First-principles data

GGA-PBEsol gives the (111) surface of Sn (Fm-3m) (13.9 Å film) a work function of 3.90 eV. In experiments on Sn (white tin, I41/amd), the work function is 4.4 eV.
GGA-PBEsol gives a (010) slab of lithium strontium antimonide (LiSrSb) (#62) (4.7 Å film) an ionization energy of 3.28 eV.
vdW-DF-C09 predicts that Zr substituting for Ti (site 1 of 2) in TiSiC2 (P3m1) (1 in 8) (remark: doubtful: it includes the strain energy of another functional's geometry) has a substitution energy of 0.45 eV.
WC gives MgZnSnSiO6 (#146) a theoretical band gap of 2.59 eV.
DFT-LDA predicts that a sheet of MnBi2Te4 (R-3m) (2 layers) has an ionization energy of 4.73 eV.
DFT-LDA gives a (001) slab of zirconium germanide (ZrGe) (#225) (16.2 Å film) a density of states within about 0.2 eV of the Fermi level of 0.212 states/eV per atom.
PBE+U predicts that rutile VO2 (P42/mnm) has a magnetic moment of 0.33 μB per atom.
r2SCAN+rVV10 predicts that an atomically thin sheet of 1T-SnSSe (1 layer) (remark: doubtful) has an electron affinity of 5.37 eV.
r2SCAN meta-GGA predicts that a (010) slab of TaNbAl6 intermetallic (#12) (7.7 Å film) has a surface energy of 2.19 J/m².
GGA-PBE gives a (001) slab of karrooite (MgTi2O5) (14.8 Å film) (remark: doubtful: it includes the strain energy of another functional's geometry) a surface energy of 1.03 J/m².
MACE-MPA-0 (machine-learned potential) gives substitutional Bi on the Sn site (Bi_Sn) (site 2 of 2) in Sn3GeO8 (#71) (1 in 6) a substitution energy of 2.58 eV.
r2SCAN meta-GGA gives a (010) slab of niobium oxide (Nb2O5) (#59) (6.4 Å film) a mean distance to the nearest neighbour of 1.863 Å, a distance between the film's outermost nuclei of 4.599 Å and a shortest distance between two atoms of 1.805 Å.
PET-OMAD-S+D3(BJ) (machine-learned potential) predicts that AlB3N2P2 (#8) has a shear modulus (Hill average) of 34.49 GPa and a Young's modulus (Hill average) of 88.39 GPa.
GGA-PBE gives the neutral B vacancy (V_B) in LiBC (#194) (54-atom cell) (remark: doubtful: the moment doesn't fit the electron count, so bands are partly filled on this k-mesh) a net spin moment of the cell of 0.555 μB and a largest spin moment on one atom of 0.086 μB.
GGA-PBE gives a (100) slab of TiCd intermetallic (#129) (5.7 Å film) a surface energy of 1.35 J/m².
GGA-PBEsol predicts that the (11-20) surface of Bh CoPt (P-6m2) (6.7 Å film) has a surface energy of 2.48 J/m².
GGA-PBEsol predicts that the (110) CsCl-type CoAl surface (12.0 Å film) has a surface energy of 2.40 J/m².
EAM (force field) gives the (110) surface of Cu (Fm-3m) (3.8 Å film) a surface energy of 1.44 J/m². Measurements on Cu (Fm-3m) find a mean surface energy of 1.725 J/m² (crystal-vapor).
GGA-PBEsol gives delta-TiN a density of states within about 0.2 eV of the Fermi level of 0.421 states/eV per atom and a mean Fermi velocity of 7.072 10⁵ m/s.
GGA-PBE predicts that In4AlP4Sb (Cm) has a volume of 26.9 Å³ per atom.
GGA-PBEsol gives Co3Ir6Ag2Cu intermetallic (#6) a mean distance from Co to its 12 nearest neighbours of 2.627 Å and a mean distance from Ir to its 12 nearest neighbours of 2.662 Å.
LAK predicts that the neutral O vacancy (V_O) (site 2 of 4) in Hf2SnSiO8 (#35) (24-atom cell, from the pure elements) (remark: doubtful: it includes the strain energy of another functional's geometry) has a formation energy of 5.41 eV.
GGA-PBE gives the (11-20) Al4P2S3 surface (#187) (11.3 Å film) a mean distance to the nearest neighbour of 2.295 Å, a distance between the film's outermost nuclei of 11.22 Å and a shortest distance between two atoms of 2.183 Å.
r2SCAN meta-GGA gives the (100) LaGeSn surface (#119) (8.7 Å film) a surface energy of 0.71 J/m².
HSE03 predicts that an atomically thin sheet of zirconium tin sulfide (ZrSn2S6) has a theoretical band gap of 1.65 eV.
MACE-MPA-0 (machine-learned potential) gives In substituting for Ge (4-fold site) in γ-Ge3N4 (Fd-3m) (1 in 12) a substitution energy of 0.27 eV.
LAK predicts that Nb3AsP2 (#44) has a density of states within about 0.4 eV of the Fermi level of 0.221 states/eV per atom.
GGA-PBEsol predicts that a (001) slab of hafnium palladium silicide (HfPdSi) (#62) (15.0 Å film) has a surface energy of 2.65 J/m².
r2SCAN meta-GGA gives ZrSiS (#129) a lattice constant a of 3.549 Å and a lattice constant c of 8.145 Å. Measurements on ZrSiS (P4/nmm) find a = 3.544, c = 8.055 Å (tetragonal layered, powder XRD).
PBE+D3(BJ) gives an atomically thin sheet of 2H β-GaSe (4 layers) a mean distance to the nearest neighbour of 2.461 Å, a height between the outermost atoms of 28.75 Å and a mean spacing of the layers of 7.979 Å.
GGA-PBEsol predicts that the (010) W2MoGeSi5 surface (#8) (4.5 Å film) has a work function of 4.56 eV.
GGA-PBEsol gives a (010) slab of manganese iron phosphide (MnFeP2) (#31) (10.4 Å film) a work function of 4.93 eV.